Co3Si2Ge2 (space group Cm)
functional: r2SCAN
mean atomic volume: 13.1 Å3/atom

BaSiTe3 (space group P-1)
functional: r2SCAN
mean atomic volume: 37.6 Å3/atom

CuNiO2 (space group C2/m)
functional: PBEsol
remark: doubtful: it relaxed to a cell whose proportions differ from the given one's by over 8%
mean atomic volume: 10.1 Å3/atom

Sr3Zn2Sn4 (space group C2/m)
functional: PBEsol
mean atomic volume: 27.3 Å3/atom

ordered In0.6Al0.4P (space group I-4m2)
functional: PBEsol
remark: doubtful: it relaxed to a cell whose proportions differ from the given one's by over 8%
mean atomic volume: 23.3 Å3/atom

marcasite FeS2 (space group Pnnm)
functional: MACE-MPA-0 (machine-learned potential)
mean atomic volume: 13.3 Å3/atom
observed: volume = 13.61 Å³/atom (diffraction)

AgCuAl2Te4 (space group I-42m)
functional: HSEsol
mean atomic volume: 28.2 Å3/atom

Li2BaSrBi2 (space group P-3m1)
functional: PBEsol
mean atomic volume: 30.2 Å3/atom

Mo2WMn6Si3 (space group C2/m)
functional: BEEF-vdW
mean atomic volume: 12.2 Å3/atom

Li2BeGe (space group F-43m)
functional: r2SCAN
mean atomic volume: 12.2 Å3/atom

MgPt3 (space group Pm-3m)
functional: r2SCAN
mean atomic volume: 15.2 Å3/atom
observed: MgPt3 (P4/mmm): volume = 14.00 Å³/atom (diffraction)

BaMgAu (space group P4/nmm)
functional: r2SCAN
mean atomic volume: 30.7 Å3/atom

Ba4YO5 (space group I4)
functional: PBEsol
mean atomic volume: 19.0 Å3/atom

Hf3TiP5 (space group Cm)
functional: PBEsol
mean atomic volume: 18.3 Å3/atom

Ta5Mo3 (space group C2/m)
functional: r2SCAN
mean atomic volume: 17.0 Å3/atom

CuCdAlS3 (space group Cm)
functional: r2SCAN
mean atomic volume: 20.5 Å3/atom

Sr5Ca2 (space group C2/c)
functional: PBEsol
mean atomic volume: 48.9 Å3/atom

ordered Zr0.75Ti0.25O2 (space group Cmmm)
functional: r2SCAN
mean atomic volume: 12.2 Å3/atom

InGa4P2As3 (space group I-4m2)
functional: HSE06
mean atomic volume: 22.9 Å3/atom

HoRu2Ge2 (space group I4/mmm)
functional: PET-OMat-S (machine-learned potential)
mean atomic volume: 17.8 Å3/atom

MoVSe4 (space group Pmma)
functional: BEEF-vdW
mean atomic volume: 21.7 Å3/atom

Zn2PbGeAs4 (space group C2)
functional: HSE06
mean atomic volume: 24.5 Å3/atom

Ti2AlO5 (space group Cmcm)
functional: PBEsol
mean atomic volume: 10.7 Å3/atom

SnCdSSe (space group Pmmn)
functional: MACE-MPA-0 (machine-learned potential)
mean atomic volume: 24.4 Å3/atom

Au2Ga2Sn (space group P63/mmc)
functional: PET-MAD-S 1.6 (machine-learned potential)
mean atomic volume: 20.5 Å3/atom

Pt3SeTe5 (space group P31m)
functional: r2SCAN
mean atomic volume: 25.3 Å3/atom

Sc2PdCu2 (space group P4/mbm)
functional: r2SCAN
mean atomic volume: 16.5 Å3/atom

TaRuCu2Pt2 (space group Imm2)
functional: MACE-MPA-0 (machine-learned potential)
mean atomic volume: 14.5 Å3/atom

MnFe2B (space group I-4)
functional: PET-OMat-S (machine-learned potential)
mean atomic volume: 9.4 Å3/atom

Mg3La3Cu3As2P4 (space group Cm)
functional: r2SCAN
mean atomic volume: 21.2 Å3/atom

CuAg3Cd2Ge2Se4Te4 (space group P1)
functional: PBEsol
mean atomic volume: 27.4 Å3/atom

Y3CuZnAg (space group I4/mmm)
functional: PBEsol
mean atomic volume: 21.7 Å3/atom